Simulation summary

| Compound | Space group | Case | Method | Remark | Result | experiment |
|---|---|---|---|---|---|---|
| tetragonal Ir1 O2 | No. 136 | neutral point defect V(Ir), 24-atom cell, Ir-rich | MACE-MPA-0 (machine-learned potential) | - | defect formation energy 2.80 eV | - |
| monoclinic As3 Ga6 N1 P2 | No. 8 | neutral point defect P(As) (site 1 of 3), 36-atom cell | PBEsol | doubtful: the k-points may have missed a band edge, or a crossing of bands | calculated E_LUMO − E_HOMO 0.123 eV | - |
| monoclinic Co1 Ni2 Pd1 (010) | No. 12 | 6.5 Å film | PBE | - | calculated band gap 0.00 eV | - |
| monoclinic Pd1 S4 Se1 Ta2 Te1 | No. 8 | - | PBEsol | doubtful: it includes the strain energy of another functional's geometry | formation enthalpy -0.79 eV atom⁻¹ | - |
| trigonal Ga2 In2 S1 Se3 | No. 156 | neutral point defect Se(S), under +1% of biaxial strain in the (0001) plane (on the ordered crystal's own axes), 32-atom cell | HSE06@PBE | - | calculated widest DOS gap near the Fermi level EF 0.788 eV; calculated E_LUMO − E_HOMO 0.788 eV | - |
| trigonal Se1 Te1 Zn2 (11-20) | No. 156 | 6.3 Å film | LDA | doubtful: it includes the strain energy of another functional's geometry | surface formation energy 0.47 J/m² | - |
| rhombohedral Ba2 Cl1 P1 | No. 166 | point defect O(Cl), 25% O | PBEsol | doubtful | largest atomic spin magnetic moment 0.181 μB | - |
| Sr2Ni2SiGe | Pmm2 | Al substituting for Ge, 1 in 4 | PBEsol | - | a 4.013 angstrom; unit-cell parameter b 4.626 angstrom; c-axis lattice parameter 6.932 angstrom; ⟨d⟩ from the doped site to its 3 NNs 2.395 angstrom; relative variation of the volume per atom 0.691 % | - |
| delta-TiH2 | - | neutral point defect V(H), 48-atom cell, H-rich | PBEsol | - | defect formation energy 0.94 eV | - |
| orthorhombic Ba1 N8 Si6 | No. 44 | - | HSE06@PBE | - | calculated widest DOS gap near the Fermi level EF 4.586 eV; calculated E_LUMO − E_HOMO 4.586 eV | - |
| tetragonal Ag1 In4 Ni1 (100) | No. 97 | 13.6 Å film | PBE | - | electron work function 3.95 eV | - |
| tetragonal Mn2 Se1 Te1 | No. 99 | 2D sheet, 3 layers | LDA | - | calculated band gap 0.00 eV | Mn2 Se1 Te1 (alloy, P63mc): band gap 2.7 eV (film, UV-visible optical transmission) |
| FeCo2Pt | C2/m | - | PET-OMat-S (machine-learned potential) | - | isotropic shear modulus μ (Hill approximation) 118.4 GPa; Hill-averaged Young's modulus 269.3 GPa | - |
| tetragonal Cs1 Mn2 P2 (101) | No. 139 | 11.1 Å film | LDA | - | density of states N(E) averaged over approximately EF ± 0.2 eV 0.564 states/eV per atom; spin polarisation near the Fermi level -54.32 %; largest atomic spin magnetic moment 3.399 μB | - |
| trigonal Ge4 Pb3 Si1 Sn8 | No. 156 | - | r2SCAN | - | atomic volume 32.1 A^3/atom | - |
| trigonal C1 N2 Ti2 V1 (11-20) | No. 156 | 4.4 Å film | r2SCAN | doubtful: it includes the strain energy of another functional's geometry | surface formation energy 3.17 J/m² | - |
| YNaOS | P3m1 | (11-20) surface, 6.4 Å film | HSE06@PBE | - | calculated band gap 3.72 eV | - |
| tetragonal As1 Ni1 Rh1 | No. 129 | neutral point defect As(Rh), 24-atom cell | PBEsol | - | average outward relaxation of the first-neighbor shell around the defect 0.037 angstrom; greatest distance moved by any host atom 0.157 angstrom | - |
| monoclinic Cd1 O3 Zn2 | No. 8 | - | PBE | - | mean interatomic distance between cadmium and its 4 nearest neighbouring atoms 2.187 angstrom | - |
| tetragonal Cu1 Fe1 (110) | No. 123 | 5.2 Å film | PBEsol | - | electron work function 4.56 eV | - |
| monoclinic Hg2 S1 Se1 (010) | No. 8 | 6.4 Å film | PBE | - | IP 5.60 eV | - |
| cubic O8 Si1 Zr3 | No. 215 | neutral point defect V(Zr), 48-atom cell, from the pure elements | PBEsol | - | defect formation energy 16.38 eV | - |
| rhombohedral Al2 S1 Se1 | No. 160 | 2D sheet, 2 layers | r2SCAN+D4 | - | IP 6.06 eV | - |
| rhombohedral Ge1 Mg1 O6 Si2 | No. 146 | 2D sheet, 1 layer | LDA | - | formation enthalpy -2.59 eV atom⁻¹ | - |